Computed values

- ZnAuAgSiTe4 [I-4]: HSE06 calculated bandgap 0.65 eV
- Nb3VAs4Te4 [C2], at 6 GPa: PBEsol V/N 19.0 Å³ per atom
- NiAs-type MgTe, +1% uniaxial strain along [1-100], other dimensions held: PBEsol calculated lowest direct bandgap 1.844 eV [measured: unstrained MgTe (F-43m): band gap 3.5 eV (quoted in the Experimental column of Table 1)]
- intermetallic Hf3VCo4 [P4/mmm]: PBEsol lowest optical-branch frequency at the BZ center (negative for an imaginary mode) 52.06 cm-1
- GaAlAs2 (gallium aluminum arsenide) [Pmc2_1]: PBEsol (remark: doubtful) average high-frequency dielectric constant 11.31, static refractive index n(0) averaged over directions 3.363
- C12H12N2Te2 [P-1]: HLE17 calculated bandgap 1.70 eV
- intermetallic Nb7Cr [I4/mmm]: optB86b-vdW DOS within ~0.2 eV of EF 1.379 states/eV per atom
- intermetallic MnAu3 [I4/mmm]: PBEsol+DMFT (remark: not the ground state) long-time d-shell moment in the paramagnet (maximum over sites) 3.917 μB, largest instantaneous d-shell moment m_inst 3.993 μB
- BaBi2Al2O7 (barium bismuth aluminum oxide) [R32]: M06-2X calculated lowest direct bandgap 7.566 eV
- Sn2Zn5S7 (tin zinc sulfide) [R3m]: HSE06 (remark: doubtful: the gap is so narrow that the bands may be inverted) electron effective mass m* 0.88 m_e
- BiScSb2S3Te3 [Pm]: rev-vdW-DF2 harmonic mean of the directional hole effective masses 0.397 m_e, median of the optical transition energies 2.316 eV
- Nb2Ir3Co3 [P-6m2]: PBEsol DOS within ~0.2 eV of EF 0.721 states/eV per atom, electron spin polarization in an energy window around EF 3.47 %, maximum local spin moment 0.210 μB
- Na2TlNbO4 (sodium thallium niobium oxide) [I-42m], +2% biaxial strain in the (110) plane: LDA V/N 15.8 Å³ per atom
- intermetallic ZrPt6Ag [P4/mmm], -2.4% biaxial strain in the (001) plane: PBEsol V/N 15.3 Å³ per atom
- CIN [Pmmn]: DD-r²SCANH calculated lowest direct bandgap 7.147 eV
- ScCu4Sb2 (scandium copper antimonide) [P4_2/mnm]: MGGAC DOS within ~0.4 eV of EF 0.341 states/eV per atom
- Ca2Ir4InGe3 [P-4m2], -3.6% uniaxial strain along [001], other dimensions held: HISS calculated bandgap 0.00 eV
- ScFeC2 [Amm2]: SOGGA11 formation energy -0.47 eV/atom
- MgCd3STe3 [P3m1]: PET-OMat-S (machine-learned potential) bulk modulus 37 GPa
- CdSr2AsSb [Cmc2_1]: PET-OMat-S (machine-learned potential) (remark: without LO-TO splitting) highest phonon wavenumber at q = 0 (without LO–TO splitting) 158 cm-1
- Sc2CoVO6 [R3]: r2SCAN formation energy -2.91 eV/atom
- GeIn4STe6 [P-3m1]: vdW-DF3-opt1 V/N 28.8 Å³ per atom
- C10H7Bi3 [P-1], on the lattice of C10H7Sb3: HSE06+D3 calculated bandgap 1.25 eV
- intermetallic Pd2AgCu3 [I4/mmm], I4/mmm order with 67% unlike pairs: MACE-MPA-0 (machine-learned potential) V/N 14.2 Å³ per atom